| formula | space group | system | functional | remark | result | expt. |
|---|---|---|---|---|---|---|
| Ag2Zn7 | P-31m | neutral H interstitial, 27-atom cell | LDA | - | DOS near E<sub>F</sub> (about ±0.4 eV) 0.272 states/eV per atom | - |
| BZO | I4/mcm | H at the O position (6-fold site), 1 in 24 | HSE06 | - | theoretical max. energy gap near E<sub>F</sub> 4.665 eV; theoretical electronic gap between occupied and empty levels 0.000 eV | undoped BaZrO3 (perovskite, Pm-3m): band gap = 5.0 eV (powder, optical spectroscopy) |
| Ca<sub>3</sub>SiO<sub>4</sub>Br<sub>2</sub> (0 1 0) | P-1 | 14.6 Å film | r²SCAN+rVV10 | - | ionization energy 6.19 eV | - |
| SnTl<sub>2</sub>HgI<sub>4</sub> (0 1 0) | C2/m | 11.6 Å film | r2SCAN | - | ionization energy 5.49 eV | - |
| NiSeS | P213 | Pd substituting for Ni, 1 in 8 | MVS | - | DOS near E<sub>F</sub> (about ±0.4 eV) 0.712 states/eV per atom | - |
| Pd<sub>3</sub>NiPtZr | R3m | - | PBEsol | doubtful: the cell and its end members may not have kept one structure | energy of mixing ΔE<sub>mix</sub> (reference states: ZrPtNi<sub>4</sub> and ZrPtPd<sub>4</sub>, both in space group F-43m) 1.700 meV atom⁻¹ | - |
| FeNaO<sub>6</sub>I (11-20) | P312 | 10.0 Å film | r2SCAN | - | ionization energy 6.48 eV | - |
| Sr3Ga2O6 | I4/mmm | - | SevenNet-l3i5 (machine-learned potential) | - | Hill shear modulus 50.39 GPa; Hill-averaged Young's modulus 131.1 GPa; C<sub>11</sub> 154.2 GPa; C<sub>12</sub> 118.2 GPa; C<sub>13</sub> 60.88 GPa; C<sub>33</sub> 196.9 GPa | - |